Calculated properties

compound; symmetry; system; method; remark; result; expt.
TaW3Si8; Fmmm; As_Si (next to 5 Si and 5 W), sublattice concentration 1/16; GGA-PBE; -; "a-axis length 6.509 Å; b-axis length 6.502 Å; c-axis lattice parameter 15.92 Å; average bond length at the dopant site (10 nearest neighbors) 2.685 Å; change in average atomic volume 0.818 %"; -
SnIn; C2/m; -; GGA-PBEsol; -; ΔH_f 0.00 eV/atom; -
CeB6 (cerium hexaboride); Pm-3m; La_Ce, sublattice concentration 1/4; GGA-PBE; -; substitution energy -0.30 eV; -
TaTiC2 (1 1 0) surface; P4/mmm; d_slab = 4.4 Å; GGA-PBEsol; -; work function Φ 3.66 eV; -
YScInN3; Imm2; -; r²SCAN; -; atomic volume 12.9 Å³ per atom; -
EuS (europium(II) sulfide); Fm-3m; (0 0 1) facet, d_slab = 11.4 Å; GGA-PBEsol; -; work function Φ 2.59 eV; EuS (cubic, Fm-3m): work function 3.3 eV
Nb2C (diniobium carbide); -; film, in (100) orientation,, approximately 11 Å thick, with Zr on the outermost Nb sites; GGA-PBEsol; -; density of states within about 0.2 eV of the Fermi energy 0.825 states/eV per atom; -
TiSiO4 (titanium orthosilicate); C2/m; (1 0 0) facet, d_slab = 13.3 Å; GGA-PBE; -; EA 4.39 eV; -
K (potassium); Im-3m; (0 0 1) facet, d_slab = 10.4 Å; GGA-PBEsol; doubtful: the k-mesh, or the interpolation on it, may be too coarse; density of states within about 0.2 eV of the Fermi energy 1.044 states/eV per atom; -
SnGe7Si4; P3m1; V_Si^× (site 4 of 4), pure-element reservoirs, 36-atom supercell; SevenNet-0 (machine-learned potential); -; energy of formation 1.24 eV; -
Si (silicon); Ia-3; -; GGA-PBE; -; atomic volume 18.5 Å³ per atom; volume 18.26 Å³/atom (diffraction)
rutile germania (0 0 1) surface; -; d_slab = 4.3 Å; GGA-PBEsol; -; IP 6.88 eV; -